First-principles data

With HSE06, we obtain for Cu6SnWS8 (F-43m) a theoretical band gap of 1.81 eV. Calculations on bismuth sulfobromide (P21/m) (ε_biax = +1.6% in the (100) plane, all other strains zero) with DD-r2SCANH yield a theoretical band gap of 2.60 eV. When unstrained BiSBr (Pnma) is measured, the optical gap is 1.96 eV (optical absorption). With HSE06@PBE, we obtain for K4CdP2 (R-3m) (lattice fixed to that of K4CdAs2) a theoretical band gap of 1.36 eV. Calculations on cubic boron arsenide (F-43m) (shear strain of +2.25% between the [110] and [001] directions) with HSE06 yield a theoretical band gap of 1.75 eV. Measurements on unstrained BAs (cubic (zinc blende), F-43m) find a band gap of 1.82 eV (single crystal, 300 K, UV-visible absorption). With TPSSh, we obtain for GaAlB2As4 (Cm) (on the lattice of GaAlB2P4) a theoretical band gap of 0.80 eV. With HSE12s, we obtain for BAl3PSb3 (R3m) a theoretical band gap of 0.00 eV. Calculations on PdNO2Cl6 (Cmmm) (at 1.5 GPa) with r2SCAN yield a theoretical band gap of 0.00 eV. With HSE06, we obtain for Cd2Zn3O5 (Cm) (uniaxial [100] strain of -1.2%) a theoretical band gap of 1.61 eV. In the lab, Cd0.4Zn0.6O (alloy, wurtzite, P63mc) shows an optical gap of 2.95 eV (direct, electrodeposited polycrystalline film, optical transmission). With r2SCAN+D3(BJ), we obtain for VSe2 (R3m) (at 4 GPa) a theoretical band gap of 0.00 eV. With HSE06, we obtain for NaLiBe2Sb2 (P-3m1) a theoretical band gap of 1.37 eV. Calculations on Cd3In3P3Se2S (Cm) (at 1.5 GPa) with HSE06 yield a theoretical band gap of 1.53 eV. Calculations on CaLaAuCu (Amm2) (lattice fixed to that of CaLaPdCu) with HSE06 yield a theoretical band gap of 0.00 eV. With HISS, we obtain for GeS2 (I-42d) a theoretical band gap of 4.34 eV. Measurements on GeS2 (amorphous) find an optical gap of 3.15 eV. With TPSSh, we obtain for LiIrO2 (P-3m1) a theoretical band gap of 2.77 eV. With r2SCANh, we obtain for SnGeSi6 (P-42m) (ε_biax = +2.4% in the (001) plane) a theoretical band gap of 0.77 eV. With r2SCAN, we obtain for BeZnO2 (I-42d) (ε_biax = +1.5% in the (100) plane) a theoretical band gap of 3.32 eV. With HISS, we obtain for zirconium monotelluride (P4/nmm) a theoretical band gap of 0.00 eV. With HSEsol, we obtain for LaAgMg3In2 (P-4m2) a theoretical band gap of 0.00 eV. With PBEsol, we obtain for GaAl4As5 (I-4) a theoretical band gap of 1.35 eV. Calculations on Pt2Cu3 (C2/m) with HSE06 yield a theoretical band gap of 0.00 eV. With MN15-L, we obtain for Ba2CuO3 (Immm) (uniaxial [001] strain of +1%) a theoretical band gap of 0.00 eV. Calculations on rhombohedral barium titanate with DD-PBE0 yield a theoretical band gap of 3.78 eV. Experimentally, BaTiO3 (perovskite) has a band gap of 3.4 eV (thermal gap (electron-hole ionisation enthalpy), extrapolated to 0 K). With LDA, we obtain for In2Ga2SSe3 (Pm) (ε_biax = -2% in the (001) plane) a theoretical band gap of 0.90 eV. With DD-r2SCANH, we obtain for LiTaRuGe (F-43m) a theoretical band gap of 1.11 eV.